Computed values

optB88-vdW run on CrTiHfN3 in Imm2, (010) surface, 4.3 Å film finished: work function = 3.23 eV
DFT (PBE) run on Ti2ReRu in #225, Cr replacing Re, 1 in 8 finished: density of states within about 0.4 eV of the Fermi level = 0.605 states/eV per atom, spin polarisation near the Fermi level = -6.95 %, net spin moment of the cell = 3.122 μB, largest spin moment on one atom = 2.496 μB
PET-OMat-S (machine-learned potential) run on In5GaN6 in #156, neutral N vacancy (site 1 of 6), 36-atom cell, from the pure elements finished: formation energy = 1.33 eV
DFT (PBE) run on TiHfCN in R3m, (11-20) surface, 7.9 Å film finished: calculated band gap = 0.00 eV
DFT (PBE) run on ordered Hf0.5Ti0.5O2 in #4 (remark: doubtful: it includes the strain energy of another functional's geometry) finished: formation energy = -3.18 eV/atom [lab value: HfTiO4 (orthorhombic alpha-PbO2 type, disordered, Pbcn): formation enthalpy -2034 kJ/mol (powder, 298 K, oxide-melt solution calorimetry with tabulated oxide enthalpies)]
DFT (PBEsol) run on Mg3SSe2 in #156, (11-20)-oriented surface, 6.2 Å film finished: surface energy = 0.56 J/m2
DFT (r2SCAN) run on Al3InAsSb3 in R3m, (11-20) surface, 13.0 Å film finished: electron affinity = 4.27 eV
PET-MAD-S 1.6 (machine-learned potential) run on SrSi2 in R-3m finished: volume = 25.0 Å³/atom [lab value: SrSi2 (P4332): volume 23.26 Å³/atom (diffraction)]
rSCAN run on ordered Zr0.5Ti0.5SiO4 in #6 (remark: doubtful) finished: hole mass (harmonic mean over directions) = 2.124 m_e
HSE06@PBE run on wurtzite aluminum monophosphide in #186, (10-10)-oriented surface, 6.7 Å film finished: ionization potential = 6.24 eV
DFT (r2SCAN) run on LaAgO2 in #194, (11-20)-oriented surface, 9.6 Å film finished: ionization potential = 4.22 eV
DFT (r2SCAN) run on SnPb2S3 in #71, (100)-oriented surface, 8.3 Å film (remark: doubtful: it includes the strain energy of another functional's geometry) finished: surface energy = 0.21 J/m2
PET-OMat-S (machine-learned potential) run on CoCu3 in Fm-3m finished: volume = 11.6 Å³/atom
rSCAN run on CoTc in #123 finished: resistivity times mean free path, ρλ (along c) = 6.197 10⁻¹⁶ Ω m²
DFT (PBEsol) run on ordered WGe0.5Si1.5 in #6, neutral W vacancy (next to 1 Ge and 9 Si), 24-atom cell finished: mean outward shift of the defect site's first shell of neighbours = -0.059 Å, largest shift of a host atom = 0.125 Å
RPBE+D3 run on ordered Sn0.25Ge0.25Si0.5O2 in #35, neutral Sn on the Si site (site 1 of 2), 24-atom cell, from the pure elements (remark: doubtful: it includes the strain energy of another functional's geometry) finished: formation energy = 4.53 eV
rev-vdW-DF2 run on BiCrS2Br2 in #25, 2D sheet, 1 layer finished: mean distance to the nearest neighbour = 2.589 Å, height between the outermost atoms = 6.346 Å, lattice constant a = 3.745 Å, lattice constant b = 5.112 Å
PBE+D3(BJ) run on 2H-stannic sulfide in #164, 2D sheet, 2 layers finished: ionization potential = 6.73 eV [lab value: SnS2 (P-3m1): ionisation energy 6.54 eV]
optB88-vdW run on ordered W0.5Mo0.5S0.5Te1.5 in #44 finished: formation energy = -0.31 eV/atom
DFT-LDA run on AuCu3-type YSn3 in Pm-3m finished: volume = 24.3 Å³/atom
DFT (PBE) run on SrIn2Ag in #123 finished: density of states within about 0.4 eV of the Fermi level = 0.376 states/eV per atom
PBE+D3(BJ) run on α-SnO in P4/nmm, sheet, 4 layers finished: electron affinity = 3.92 eV [lab value: SnO (P4/nmm): electron affinity 3.8 eV (printed film about 4 nm thick, UPS)]
DFT (PBEsol) run on MgZnSiO4 in #74 finished: formation energy = -2.43 eV/atom
PBE0 run on ordered Hf0.25Zr0.25Ti0.5O2 in #25 finished: calculated widest gap near the Fermi level = 4.288 eV, calculated gap between filled and empty levels = 4.288 eV
DFT (r2SCAN) run on YTiGe in #129, neutral native Y interstitial, 24-atom cell, from the pure elements finished: formation energy = 4.09 eV
revTPSS run on MnZnTe2 in P-4m2 finished: largest spin moment on one atom = 4.057 μB
DFT (PBEsol) run on HfTiSi4 in F222, Ta substituting for Hf, 1 in 6 finished: density of states within about 0.4 eV of the Fermi level = 0.314 states/eV per atom
MACE-MPA-0 (machine-learned potential) run on NbWSe4 in #187, Mo replacing W, 1 in 4 (remark: doubtful: it includes the strain energy of another functional's geometry) finished: substitution energy = -0.29 eV
DFT (PBE) run on HfZrTiN3 in Imm2, neutral N vacancy (site 1 of 3), 30-atom cell, from the pure elements finished: formation energy = 3.00 eV
r2SCAN+D3(BJ) run on MgCdZnO3 in #8, (010)-oriented surface, 5.0 Å film (remark: doubtful: it includes the strain energy of another functional's geometry) finished: surface energy = 1.34 J/m2
MACE-MPA-0 (machine-learned potential) run on Bi2In2As3Br3, neutral Br vacancy (site 1 of 3) in a sheet, 20-atom cell, from the pure elements (remark: doubtful: it includes the strain energy of another functional's geometry) finished: formation energy = 1.74 eV
DFT (r2SCAN) run on ordered HfS0.5Se1.5 in #12 (remark: doubtful) finished: electron effective mass = 0.46 m_e